| crystal | space group | system | theory | remark | result | experiment |
|---|---|---|---|---|---|---|
| lanthanum lutetium oxide | No. 167 | - | SevenNet-l3i5+D3(BJ) (machine-learned potential) | - | volume 14.5 A^3/atom | - |
| SnGeSi2O8 | Cmm2 | +1.6% biaxial strain in the (100) plane, other dimensions held | PBEsol+D3 | - | m_h* (harmonic average over directions) 1.428 m₀ | - |
| B3 aluminum phosphide | - | - | PBEsol | - | volume 20.4 A^3/atom | - |
| yttrium disilicide | No. 191 | - | PET-OMat-S (machine-learned potential) | - | volume 19.1 A^3/atom | volume = 17.53 Å³/atom (diffraction) |
| face-centered cubic zinc | - | - | PBEsol | doubtful | average Fermi velocity 13.96 10⁵ m/s | - |
| PbTi₂SnO₆ | No. 123 | - | r2SCAN | doubtful: it includes the strain energy of another functional's geometry | ΔE_f -2.43 eV per atom | - |
| Ti₃Se₂Te₄ | No. 156 | - | PBE+D3(BJ) | - | lattice parameter a 3.622 Å; cell parameter along the c axis 18.75 Å; crystal density 6.329 g cm⁻³; nearest-neighbor distance averaged over all atoms 2.655 Å; shortest bond length from Te to its first coordination sphere 2.734 Å; d_max from Te to its first coordination shell 2.773 Å | - |
| NaEuHfWO₆ | No. 216 | - | PBEsol | doubtful | electronic density of states near the Fermi level (within about 0.2 eV) 0.304 states/eV per atom; electron spin polarization in an energy window around E_F 30.19 % | - |